| Compound | Symmetry | System | Theory | Remark | Result | observed |
|---|---|---|---|---|---|---|
| nickel selenide | F-43m | lattice fixed to that of CuSe | DFT-LDA | - | compression modulus 67 GPa | - |
| Hg3Zn3S5Se | P3m1 | biaxial ε_∥ = -2%, (0001) plane | DFT (PBEsol) | - | average volume per atom 22.1 Å³ per atom | - |
| gold | - | - | EAM (force field) | - | polycrystalline longitudinal elastic wave velocity v_l 3.253 km s⁻¹; aggregate shear-wave velocity V_S 1.195 km s⁻¹; Debye temperature from elastic constants 157.2 K | longitudinal speed of sound = 3240 m/s (293 K, hard-drawn), transverse speed of sound = 1.2 km/s (polycrystal, 295 K), Debye temperature = 170 K (fcc) |
| HfSSe | C2/m | +3.6% shear strain between [010] and [100] | PBE+D3(BJ) | - | mean nearest-neighbour distance 2.581 Å; minimum first-shell coordination distance d_min of Hf 2.543 Å; longest Hf–X distance (X = first-shell neighbor) 2.666 Å | - |
| LaLuAl2O6 | Imm2 | - | DFT (PBE) | - | computed smallest direct gap 4.426 eV | - |
| Ti3Zn | Pmm2 | biaxial ε_∥ = -0.75%, (001) plane | DFT (PBE) | - | average volume per atom 16.4 Å³ per atom | - |
| Pt3CoSi4 | P21/m | +3% biaxial strain in the (010) plane | PET-OMAD-S (machine-learned potential) | - | strain energy 14.44 meV atom⁻¹; mean in-plane stress (negative in compression) 5.337 GPa | - |
| InGa3Al2P6 | R3 | ε = +1% along [1-100], all other strain components zero | DFT (PBEsol) | - | mean nearest-neighbour distance 2.378 Å; minimum first-shell coordination distance d_min of Ga 2.369 Å; longest Ga–X distance (X = first-shell neighbor) 2.402 Å | - |
| WGe2 | I4/mmm | -0.75% uniaxial strain along [001] | DFT (PBEsol) | - | average lateral strain 0.151 % | - |
| GeSSe | - | two-dimensional structure | HSEsol | doubtful: the step to a band edge, which was taken from another method's bands, may not hold here | computed smallest direct gap 1.373 eV | - |
| ferroelectric sodium nitrite | - | - | DFT (PBEsol) | without LO-TO splitting | maximum zone-center phonon frequency (no LO-TO splitting) 1343 1/cm | highest zone-centre phonon = 1320 cm⁻¹ (ferroelectric, 298 K, A1 internal mode nu1, only TO modes listed) |
| TiV3O6 | R3 | biaxial ε_∥ = +0.5%, (0001) plane | MACE-MPA-0 (machine-learned potential) | - | average volume per atom 10.8 Å³ per atom | - |
| Hg7S5Se2 | R3m | - | PET-OMat-S+D3(BJ) (machine-learned potential) | - | Voigt–Reuss–Hill shear modulus 15.17 GPa; isotropic Young's modulus in the Voigt–Reuss–Hill (VRH) scheme 41.53 GPa; stiffness matrix element C11 78.55 GPa; stiffness matrix element C12 41.77 GPa; stiffness matrix element C13 37.65 GPa; stiffness matrix element C33 85.06 GPa | - |
| LiPSe2 | Cc | biaxial ε_∥ = +0.8%, (100) plane | DFT (PBE) | - | longest P–X distance (X = first-shell neighbor) 2.374 Å; perpendicular strain ε_⊥ along the (100) normal -0.242 % | - |
| ordered InAs0.75Sb0.25 | Amm2 | biaxial ε_∥ = -3%, (001) plane | PET-OMat-S (machine-learned potential) | - | average volume per atom 30.5 Å³ per atom | - |
| Cr2Nb2C3Si | P3m1 | -1% biaxial strain in the (0001) plane | DFT-LDA | - | lattice parameter along the a axis 2.976 Å; unit-cell parameter c 21.97 Å; calculated density 6.977 g/cm³; mean nearest-neighbour distance 2.123 Å; minimum first-shell coordination distance d_min of Si 2.500 Å; longest Si–X distance (X = first-shell neighbor) 3.206 Å | - |